Crystal & Symmetry & Case & Method & Remark & Result & lab value \\
\hline
tetragonal TiCdMg2 & P4/mmm & - & SevenNet-0 (machine-learned potential) & - & shear modulus (Hill average) 15.04 GPa; Young's modulus (Hill average) 41.21 GPa; elastic constant C11 65.09 GPa; elastic constant C12 53.43 GPa; elastic constant C13 44.00 GPa; elastic constant C33 63.44 GPa & - \\
rhombohedral Bi4TeSeS & R-3m & periodic 2/2 multilayer & rVV10 & - & formation energy -0.27 eV/atom & - \\
SrLiCuO2 & P-4m2 & 2 + 2 superlattice & GGA-PBEsol & - & formation energy -1.74 eV/atom & - \\
orthorhombic La2PdPtGe4 & Amm2 & periodic 1/1 multilayer & AM05 & doubtful: it includes the strain energy of another functional's geometry & formation energy -0.89 eV/atom & - \\
cubic Laves phase ZrV2 & - & - & vdW-DF2 & - & bulk modulus 129 GPa & bulk modulus 135.1 GPa (resonant ultrasound spectroscopy) \\
orthorhombic CuNiO2 & Pmmm & periodic 1/1 multilayer & r²SCAN+rVV10 & - & density of states within about 0.4 eV of the Fermi level 0.464 states/eV per atom & - \\
trigonal Ni2Zn2Ge & P-3m1 & - & GGA-PBEsol & - & volume 13.3 Å³/atom & - \\
CdHgTe2 & P3m1 & 1 + 1 superlattice & GGA-PBEsol & - & calculated band gap 0.00 eV & - \\
tetragonal Ta2Ti2WRu3 & P4/mmm & periodic 4/4 multilayer & GGA-PBEsol & - & formation energy -0.41 eV/atom & - \\
hexagonal ordered Zr0.5Ti0.5Te & P-6m2 & periodic 2/2 multilayer & r²SCAN & - & density 7.175 g/cm³; mean distance to the nearest neighbour 2.849 Å; lattice constant a 3.745 Å; lattice constant c 15.02 Å; mean distance from Zr to its 6 nearest neighbours 2.921 Å; mean distance from Ti to its 6 nearest neighbours 2.809 Å & - \\
rhombohedral Ni5CuSb2 & R-3m & - & PET-OMat-S (machine-learned potential) & - & volume 13.1 Å³/atom & - \\
hexagonal MnWP2 & P63/mmc & - & WC & doubtful: it includes the strain energy of another functional's geometry & formation energy -0.56 eV/atom & - \\
monoclinic ordered Pd2Al1.5Ga1.5 & P2/m & periodic 1/1 multilayer & r²SCAN & - & density of states within about 0.4 eV of the Fermi level 0.228 states/eV per atom & - \\
cubic BAs & - & - & DD-PBE0 & - & median energy of the optical transitions 6.442 eV & - \\
Li2Au2SeS & C2/m & 2 + 2 superlattice & PET-OMAD-S (machine-learned potential) & - & formation energy -0.61 eV/atom & - \\
monoclinic HfZrSiGeSe8 & P2 & periodic 2/2 multilayer & r²SCAN & - & formation energy -0.75 eV/atom & - \\
monoclinic Cu2C2N2SeS & Pc & periodic 2/2 multilayer & revTPSS & - & hole mass (harmonic mean over directions) 0.662 m_e & - \\
L12 TiIr3 & Pm-3m & - & GGA-PBEsol & - & formation energy -0.73 eV/atom & - \\
Sc2Se3 & - & sheet, bilayer, 180° twist, Se above subsurface Se & N12-SX & - & calculated smallest direct gap 2.861 eV & - \\
L12 Pt3Sn & - & - & LAK & - & formation energy -0.34 eV/atom & formation enthalpy -200 kJ/mol (give or take 0.022, at 298 K, by direct calorimetry) \\
Al2NbVO8 & F-43m & 1 + 1 superlattice & PET-MAD-S 1.6 (machine-learned potential) & - & elastic Debye temperature 583.7 K & - \\
orthorhombic CdZn2SeTe2 & C222 & - & Stillinger-Weber (force field) & doubtful: it relaxed to a cell whose proportions differ from the given one's by over 8% & shear modulus (Hill average) 12.20 GPa; Young's modulus (Hill average) 34.45 GPa; Poisson's ratio (Hill average) 0.412; longitudinal speed of sound in a polycrystal 3.647 km/s; transverse speed of sound in a polycrystal 1.413 km/s; elastic Debye temperature 160.7 K & - \\
trigonal NaLiSc2S4 & P3m1 & periodic 2/2 multilayer & AM05 & - & hole mass (harmonic mean over directions) 0.514 m_e & - \\
NaCl-type CdSe & - & - & CHGNet 0.3.0 (machine-learned potential) & - & volume 24.3 Å³/atom & CdSe (P63mc): volume 28.05 Å³/atom (diffraction) \\
orthorhombic Ti2Ni3 & Cmcm & - & MACE-MPA-0 (machine-learned potential) & - & formation energy -0.40 eV/atom & - \\
orthorhombic Eu2Zn4Si3Ge & Amm2 & - & HSE & - & volume 19.1 Å³/atom & - \\
tetragonal MgTaPtAu & P4/mmm & periodic 2/2 multilayer & MACE-MPA-0 (machine-learned potential) & - & formation energy -0.52 eV/atom & - \\
orthorhombic Hf2MnNi2 & Immm & - & r²SCAN & - & density of states within about 0.4 eV of the Fermi level 0.818 states/eV per atom; spin polarisation near the Fermi level -12.61 %; largest spin moment on one atom 3.544 μB & - \\
orthorhombic VPd2 & Immm & - & r²SCAN & - & bulk modulus 213 GPa & - \\
rhombohedral Ti2GaZn3 & R-3m & - & HSE & - & density of states within about 0.4 eV of the Fermi level 0.319 states/eV per atom; spin polarisation near the Fermi level -26.71 %; largest spin moment on one atom 1.156 μB & - \\
orthorhombic Ti4Cu3Ni3 & Cmme & periodic 2/2 multilayer & HSE & - & formation energy -0.21 eV/atom & - \\
orthorhombic HfWSi & Pnma & - & AM05 & - & formation energy -0.69 eV/atom & - \\